First-principles data

| Crystal | Space group | Method | Isotropic shear modulus [GPa] | Isotropic Young's modulus [GPa] | Isotropic Poisson's ratio | Elastic constant C11 [GPa] | Elastic constant C12 [GPa] | Elastic constant C13 [GPa] | measured |
|---|---|---|---|---|---|---|---|---|---|
| Si2ON2 (disilicon dinitride oxide) | Cmc2_1 | r2SCANh | 104 | 250 | 0.202 | 333 | 82.7 | 54.2 | shear modulus = 92 GPa (ceramic, hot-pressed), Young's modulus = 220 GPa (ceramic, hot-pressed), Poisson's ratio = 0.2 (ceramic, extrapolated to zero porosity, MgO additive, ultrasonic phase comparison) |
| filled skutterudite Fe4PrP12 | - | BLYP | 103 | 244 | 0.178 | 266 | 56.3 | 56.3 | - |
| NaCaB5O6(OH)6·5H2O | P-1 | vdW-DF-cx | 19.5 | 50.1 | 0.284 | 81.3 | 17.8 | 20.3 | - |
| Y3Ga5O12 | Ia-3d | MS2 | 84.9 | 219 | 0.287 | 277 | 119 | 119 | shear modulus = 92 GPa (garnet, single crystal, average from measured elastic constants, Brillouin scattering), Young's modulus = 235 GPa (garnet, single crystal, average from measured elastic constants, Brillouin scattering), Poisson's ratio = 0.28 (garnet, single crystal, average from measured elastic constants, Brillouin scattering), C11 = 290 GPa (garnet), C12 = 117 GPa (garnet) |
| alpha-zirconium | - | optB88-vdW | 31.7 | 85.7 | 0.352 | 144 | 67.4 | 71.0 | shear modulus = 34 GPa (polycrystal), Young's modulus = 96.5 GPa (tempered at 650 F), Poisson's ratio = 0.35 (α), C11 = 143.4 GPa (single crystal, ultrasonic), C12 = 74 GPa (experimental value quoted from Landolt-Börnstein), C13 = 65.4 GPa (alpha, hcp, single crystal, 292.85 K, adiabatic) |
| MnWO4 | P2/c | PBE+U | 45.7 | 122 | 0.334 | 186 | 83.7 | 97.0 | - |
| antifluorite Na2S | Fm-3m | DFT (PBEsol) | 18.4 | 45.7 | 0.241 | 55.4 | 16.4 | 16.4 | C11 = 81.4 GPa (antifluorite), C12 = 33.4 GPa (antifluorite) |
| InNbO4 | P2/c | DFT (r2SCAN) | 68.0 | 181 | 0.334 | 269 | 151 | 154 | - |